DFT results

| Crystal | Space group | Case | Method | Remark | Static dielectric constant | experiment |
|---|---|---|---|---|---|---|
| ordered K1.5Rb0.5GeAs2 | Cm | +2% [100] uniaxial strain | DFT-r2SCAN | doubtful | 10.7 | - |
| La3Se2SF3 | R32 | constrained to the Y3Se2SF3 lattice | DFT-r2SCAN | - | 13.6 | - |
| ScAl2N3 | Imm2 | - | DFT-PBEsol | - | 10.5 | - |
| wolframite-type MgMoO4 | - | biaxially strained by -2.4% in the (001) plane | DFT-r2SCAN | - | 15.0 | unstrained MgMoO4 (C2/m): static permittivity = 7 (polycrystal, microwave measurement) |
| 2H-CuAlO2 | - | biaxially strained by -3.6% in the (11-20) plane | DFT-PBEsol | - | 9.5 | unstrained CuAlO2 (R-3m): static permittivity = 5.5 (single crystal, along c, polarized infrared reflectance) |
| GaAlSTe2 | Cc | - | DFT-PBEsol | - | 11.5 | - |
| SrZrO3 | C2/m | - | r2SCAN+D3(BJ)-ATM | - | 12.9 | SrZrO3 (Pnma): static permittivity = 30 (ceramic, at 11 GHz) |
| gamma-Ge3N4 | Fd-3m | -1.5% [111] uniaxial strain | DFT-PBEsol | - | 15.4 | Ge3N4 (phase not stated): static permittivity = 6.5 (film) |
| Sc2WN4 | Fddd | - | DFT-r2SCAN | doubtful | 47.7 | - |
| LiMgH3 | R3c | +2.25% shear, axes [11-20] and [1-100] | DFT-PBEsol | - | 10.7 | - |
| FrRb2Ag3Sb2 | R-3m | - | DFT-PBEsol | doubtful | 13.0 | - |
| ordered ZnGe0.5Si0.5Sb0.5P1.5 | P1 | constrained to the Zn2SnSiSbP3 lattice | DFT-r2SCAN | doubtful | 14.3 | - |
| Ba4Y3LuO10 | Cm | biaxially strained by -3% in the (010) plane | DFT-PBEsol | - | 17.5 | - |
| Mg2BN2Br | C2/c | - | DFT-PBEsol | - | 9.9 | - |
| CdZnTe2 | I-42d | - | DFT-PBEsol | doubtful | 11.8 | - |
| InGaAlN3 | P3m1 | - | DFT-PBEsol | doubtful | 11.5 | - |
| LiTiPdIn | F-43m | - | DFT-PBEsol | doubtful | 32.9 | - |
| Be2Cd3STe4 | Imm2 | - | DFT-r2SCAN | - | 10.5 | - |
| RbHS | P21/m | biaxially strained by +1.5% in the (010) plane, cell otherwise fixed | DFT-r2SCAN | - | 6.1 | - |
| ordered Al0.5In0.5NbO4 | P2 | - | r2SCAN+D3(BJ)-ATM | - | 22.7 | - |
| PbCaO2 | Pnma | at 8 GPa | DFT-r2SCAN | - | 15.3 | - |
| Mg2CdO3 | Immm | - | r2SCAN+D3(BJ) | - | 17.0 | - |
| ordered BaMg0.5Cd0.5ZnSe3 | C2/m | - | DFT-PBEsol | - | 16.0 | - |
| Sr2AsBr | R-3m | biaxially strained by +1.2% in the (0001) plane | DFT-r2SCAN | - | 11.9 | - |
| GaSb2O4Br | P4/mmm | - | DFT-PBEsol | - | 33.2 | - |
| moganite (SiO2) | - | biaxially strained by +1.5% in the (010) plane, cell otherwise fixed | r2SCAN+D3(BJ)-ATM | - | 4.4 | unstrained SiO2 (amorphous, fused silica): static permittivity = 3.78 |
| Be2Al2Si2P5N | P1 | - | DFT-r2SCAN | doubtful: differences from other cells or methods may come from unequal k-meshes, smearings or other settings | 11.4 | - |
| RbIrSe2 | R3m | - | DFT-PBEsol | doubtful | 12.2 | - |
| Ag3NbS2TeSe | Cm | biaxially strained by +2% in the (001) plane, cell otherwise fixed | DFT-r2SCAN | - | 5.7 | - |
| ordered Cs0.5K0.5MgSb0.5As0.5 | Imm2 | - | DFT-PBEsol | doubtful | 12.8 | - |
| ordered Mg0.25Cd0.25Zn0.5Se | P3m1 | - | DFT-PBEsol | doubtful | 9.7 | - |
| ordered In0.5Ga0.5S0.5Te0.5 | Pm | biaxially strained by -1% in the (001) plane | DFT-PBEsol | doubtful | 22.7 | - |